With PBEsol, we obtain for the (1 1 -1) surface of WSi2 (C11b structure, unreconstructed, vicinal to (110), lowest-energy edge termination in PBEsol at midway chemical potentials, whose least coordinated atom is Si with 5 neighbours, with 1 more Si atom per period than the crystal and its terraces would have) (remark: not checked against measurements) a work function of 4.42 eV.

Calculations on W(110) with 25% of its top-layer atoms replaced by Ga with RPBE (remark: the added element's arrangement is assumed) yield a work function of 4.51 eV.

With r2SCAN+rVV10, we obtain for Ir(111) with 25% of its top-layer atoms replaced by Mn (remark: the added element's arrangement is assumed) a work function of 5.36 eV.

When VSi2 (P6422) is measured, the work function is 4.63 eV (photoemission in ultrahigh vacuum). With rev-vdW-DF2, we obtain for a (10-11) slab of VSi₂ (vanadium disilicide) in P6₂22, hexagonal (outer planes as cut: Si/VSi/V/VSi at depths of 0.0/0.5/1.1/1.7 Å) (remark: not checked against measurements) a work function of 4.77 eV.

Experimentally, NbSi2 (P6222) has a work function of 4.18 eV (298 K). Calculations on the (0001) surface of NbSi2 in P6422 with optB88-vdW//rev-vdW-DF2 (remark: not checked against measurements) yield a work function of 4.30 eV.

When NiAl (CsCl structure (B2), Pm-3m) is measured, the work function is 4.81 eV ((110) face, photoemission low-energy cutoff). With PBEsol, we obtain for a (401) slab of NiAl (nickel monoaluminide) in Pm-3m, cubic (unreconstructed stepped surface with Al-terminated (100) terraces, edge termination ranked second in stability by PBEsol at midpoint chemical potentials, minimum coordination number 6 (on Al), Al-enriched by 0.5 atoms per period vs. bulk and terraces) (remark: not checked against measurements) a work function of 4.13 eV.

Calculations on brittle cleavage on a (111) plane containing an interstitial fluorine layer in Al (aluminum) in Fm-3m, cubic (Γ_F = 3.63 nm⁻² (1 per 4 primitive 2D cells), cell charge q = 0, cut between atomic planes spaced by 2.30 Å, post-cleavage state with F on the geometry-optimized surface) with r2SCAN yield a work function (of the face with F) of 5.92 eV.

As measured, NiSi (Pnma) has a work function of 4.84 eV (approximate value). With r2SCAN+rVV10//rev-vdW-DF2, we obtain for a (101) slab of NiSi (nickel monosilicide) in Pnma, orthorhombic (outer planes as cut: Si/Ni/Ni/Ni2 at depths of 0.0/0.1/0.2/1.6 Å, axes: 5.2 × 3.4 × 5.6 Å) (remark: not checked against measurements) a work function of 4.65 eV.

With RPBE//rev-vdW-DF2, we obtain for a (101) slab of VAl₃ (vanadium trialuminide) in I4/mmm, tetragonal (outer planes as cut: Al/V/Al/Al at depths of 0.0/0.9/1.7/2.6 Å, axes: 3.8 × 3.8 × 8.3 Å) (remark: not checked against measurements) a work function of 4.44 eV.

With RPBE on rescaled PBEsol geometries, we obtain for a (332) slab of Al₃Sc (scandium trialuminide) (L12 structure, unreconstructed, vicinal to (111), second lowest-energy edge termination in PBEsol at midway chemical potentials, whose least coordinated atom is Sc with 7 neighbours, with 0.33 more Sc atoms per period than the crystal and its terraces would have) (remark: not checked against measurements) a work function of 3.95 eV.

When Mo (Im-3m) is measured, the work function is 4.53 eV. Calculations on a (833) slab of Mo (molybdenum) in Im-3m, cubic (vicinal to (211), no surface reconstruction) with RPBE on rescaled PBEsol geometries (remark: not checked against measurements) yield a work function of 3.79 eV.

Calculations on a (201) slab of RuAl (ruthenium aluminide) in Pm-3m, cubic (unreconstructed, vicinal to Al-ended (100), lowest-energy edge termination in PBEsol at midway chemical potentials, whose least coordinated atom is Al with 6 neighbours, with 0.5 more Al atoms per period than the crystal and its terraces would have) with r2SCAN+rVV10 on rescaled PBEsol geometries (remark: not checked against measurements) yield a work function of 4.06 eV.

With PBEsol, we obtain for two layers of pseudomorphic Ni on Cu(111) (remark: the added element's arrangement is assumed) a work function of 5.16 eV.

Measurements on ZrSi2 (Cmcm) find a work function of 3.95 eV. Calculations on a (131) slab of ZrSi₂ (zirconium disilicide) in Cmcm, orthorhombic (outer planes as cut: Si/Zr/Si2/ZrSi at depths of 0.0/0.1/0.2/0.4 Å, axes: 3.7 × 14.8 × 3.7 Å) with optB88-vdW//rev-vdW-DF2 (remark: not checked against measurements) yield a work function of 4.45 eV.

Calculations on a (103) slab of NbAl₃ (niobium trialuminide) in I4/mmm, tetragonal (outer planes as cut: Al/Al/Al/Nb at depths of 0.0/0.6/1.2/1.7 Å, axes: 3.8 × 3.8 × 8.6 Å) with optB88-vdW//rev-vdW-DF2 (remark: not checked against measurements) yield a work function of 3.99 eV.

With rev-vdW-DF2, we obtain for the AlCu(001) surface in C2/m, monoclinic (outer planes as cut: Cu/Cu/Al/AlCu at depths of 0.0/0.1/1.3/1.4 Å, axes: 12.1 × 4.1 × 6.9 Å) (remark: not checked against measurements) a work function of 4.91 eV.

In the lab, Ru (hcp, P63/mmc) shows a work function of 5.4 eV (single crystal, (0001) face). With RPBE//rev-vdW-DF2, we obtain for a (0001) slab of Ru (ruthenium) in P6₃/mmc, hexagonal (remark: not checked against measurements) a work function of 4.82 eV.

Calculations on two layers of pseudomorphic Ru on Rh(111) with r2SCAN+rVV10 (remark: the slab's magnetism may be an artefact; the added element's arrangement is assumed) yield a work function of 5.01 eV.

With rev-vdW-DF2, we obtain for the AlIr(100) surface in Pm-3m, cubic (outer planes as cut: Ir/Al/Ir/Al at depths of 0.0/1.5/3.0/4.5 Å) (remark: not checked against measurements) a work function of 5.15 eV.

With PBEsol, we obtain for single-crystal tantalum with (110) surface orientation a work function of 4.88 eV.

With PBEsol, we obtain for the (4 3 -1) face of MoSi₂ (molybdenum disilicide) (C11b structure, unreconstructed, vicinal to (110), lowest-energy edge termination in PBEsol at midway chemical potentials, whose least coordinated atom is Si with 5 neighbours, stoichiometric) (remark: not checked against measurements) a work function of 4.32 eV.

Measurements on Ni2Si (Pnma) find a work function of 4.79 eV (polycrystal). Calculations on a (012) slab of Ni₂Si (dinickel silicide) in Pnma, orthorhombic (outer planes as cut: Si/Si/Ni/Ni at depths of 0.0/0.1/0.4/0.5 Å, axes: 5.0 × 3.7 × 7.0 Å) with optB88-vdW//rev-vdW-DF2 (remark: not checked against measurements) yield a work function of 5.13 eV.

In the lab, TiSi2 (Fddd) shows a work function of 3.95 eV. Calculations on a (100) slab of TiSi₂ (titanium disilicide) in Fddd, orthorhombic (axes: 4.8 × 8.3 × 8.5 Å) with r2SCAN+rVV10//rev-vdW-DF2 (remark: not checked against measurements) yield a work function of 3.97 eV.

With r2SCAN+rVV10 on rescaled PBEsol geometries, we obtain for the (110) surface of CoSi2 (fluorite structure, unreconstructed, terrace ending in a whole Si-Co-Si layer, vicinal to (111), lowest-energy edge termination in PBEsol at midway chemical potentials, whose least coordinated atom is Co with 6 neighbours, stoichiometric) (remark: not checked against measurements) a work function of 5.05 eV.

With r2SCAN+rVV10//rev-vdW-DF2, we obtain for a (100) slab of RhSi (rhodium silicide) in Pnma, orthorhombic (outer planes as cut: Rh2/Si/Si/Rh2 at depths of 0.0/1.0/1.8/2.8 Å, axes: 5.6 × 3.1 × 6.4 Å) (remark: not checked against measurements) a work function of 4.46 eV.

Calculations on a (100) slab of PtAl₂ (platinum dialuminide) in Fm-3m, cubic (outer planes as cut: Al2/Pt/Al2/Pt at depths of 0.0/1.5/3.0/4.4 Å) with optB88-vdW//rev-vdW-DF2 (remark: not checked against measurements) yield a work function of 4.14 eV.

Calculations on a (130) slab of ScSi (scandium monosilicide) in Cmcm, orthorhombic (outer planes as cut: Sc/Sc/Si/Si at depths of 0.0/0.4/0.8/2.1 Å, axes: 4.0 × 9.9 × 3.7 Å) with RPBE//rev-vdW-DF2 (remark: not checked against measurements) yield a work function of 3.29 eV.

In the lab, TiN (Fm-3m) shows a work function of 3.74 eV. With r2SCAN+rVV10 on rescaled PBEsol geometries, we obtain for a (113) slab of TiN (titanium nitride) in Fm-3m, cubic (N-terminated (111) vicinal, no reconstruction, lowest-energy step termination at mid-range μ in PBEsol, lowest CN = 3 (N), N step excess of −0.33 atoms per period over bulk and terrace contributions) (remark: not checked against measurements) a work function of 4.51 eV.

With r2SCAN+rVV10//rev-vdW-DF2, we obtain for the (111) surface of CuAl2 in I4/mcm (outer planes as cut: Al/Cu2/Al/Al2 at depths of 0.0/0.2/0.4/1.0 Å, axes: 6.0 × 6.0 × 4.9 Å) (remark: not checked against measurements) a work function of 4.26 eV.

With r2SCAN+rVV10, we obtain for bare WC(0001), ending in W a work function of 5.17 eV.

Calculations on Au(111) under 1.5% of biaxial compression with r2SCAN+rVV10 yield a work function of 5.19 eV.

With rev-vdW-DF2, we obtain for the (201) surface of PdAl in P213 (outer planes as cut: Pd/Pd/Pd/Al at depths of 0.0/0.4/0.6/0.8 Å) (remark: not checked against measurements) a work function of 4.50 eV.